{"compound": "spinel Ga2MgO4", "method": "MACE-MPA-0 (machine-learned potential)", "Hill-averaged shear modulus G_H [GPa]": 72.90, "VRH-averaged elastic modulus E [GPa]": 189.8, "relative energy vs. the Imma polymorph [meV per atom]": 6.51, "Poisson's ratio ν_H in the Hill approximation": 0.302, "polycrystalline P-wave velocity [km s⁻¹]": 7.146, "transverse elastic wave velocity in the polycrystal [km s⁻¹]": 3.809}
{"compound": "ordered W0.5Mo0.5N", "space_group": "Pmm2, No. 25", "system": "uniaxially strained by -1% along [001]", "method": "GGA-PBE", "lattice constant a [Å]": 2.877, "b-axis length [Å]": 2.888, "cell parameter along the c axis [Å]": 4.930, "mass density [g cm⁻³]": 12.47, "avg. NN distance r_NN [Å]": 2.177, "shortest W nearest-neighbour distance [Å]": 2.157}
{"compound": "B2 CoHf", "method": "GGA-PBEsol", "remark": "not the ground state", "atomic volume [Å3/atom]": 15.0, "lab value": "volume = 15.84 Å³/atom (diffraction)"}
{"compound": "MoW2O9", "space_group": "Cmmm, No. 65", "system": "[001]–[010] shear strain: +1.5%", "method": "GGA-PBEsol", "remark": "doubtful: the gap is so narrow that the bands may be inverted", "electron band mass [m₀]": 0.22}